Calculated properties

Task: estimate the EAM (force field) result for NiCu$_{3}$ [Pm$\bar{3}$m].
Answer: mean atomic volume 11.6 Å^3/atom

Q: What does DFT-HSE06 give for MgAuInTe$_{3}$ [P1]?
A: The mean atomic volume is 33.4 Å^3/atom.

Q: What does DFT-PBEsol give for Rb$_{2}$TaSBr$_{5}$ [I4mm]?
A: The mean atomic volume is 31.4 Å^3/atom.

Q: What does DFT (LDA) give for half-Heusler HfRhAs?
A: The mean atomic volume is 17.8 Å^3/atom.

Task: estimate the DFT-r2SCAN result for Sc$_{2}$MnRh$_{3}$ [P$\bar{3}$m1].
Answer: mean atomic volume 15.6 Å^3/atom

Q: What does rVV10 give for CdClI [P2$_{1}$/m]?
A: The mean atomic volume is 31.9 Å^3/atom.

Q: What does DFT-PBEsol give for HfCu$_{2}$Ni [Pmn2$_{1}$]?
A: The mean atomic volume is 13.3 Å^3/atom.

Task: estimate the DFT-r2SCAN result for Sc2SbSe [Pnma].
Answer: mean atomic volume 23.4 Å^3/atom

Q: What does DFT-r2SCAN give for V2Fe3Si [P63/mmc]?
A: The mean atomic volume is 11.9 Å^3/atom.

Q: What does EAM (force field) give for Ti$_{4}$MoNi [P4/mmm]?
A: The mean atomic volume is 16.1 Å^3/atom.

Q: What does DFT-r2SCAN give for InGa$_{3}$As$_{3}$Bi [Cm]?
A: The mean atomic volume is 26.3 Å^3/atom.

Q: What does AM05 give for RuRb2Cl4Br2 [I4/mmm]?
A: The mean atomic volume is 29.2 Å^3/atom.

Q: What does MACE-MPA-0 (machine-learned potential) give for PdNi$_{2}$Sn$_{4}$ [C2/m]?
A: The mean atomic volume is 19.3 Å^3/atom.

Q: What does DFT-HSE06 give for TiCu2Ni3 [Imm2]?
A: The mean atomic volume is 11.9 Å^3/atom.

Task: estimate the AM05 result for PbSbO2I [Cmcm].
Answer: mean atomic volume 21.8 Å^3/atom

Task: estimate the DFT-PBEsol result for ThTi2O6 [C2/m].
Answer: mean atomic volume 12.7 Å^3/atom
Measurements on it find a volume of 12.84 Å³/atom (diffraction).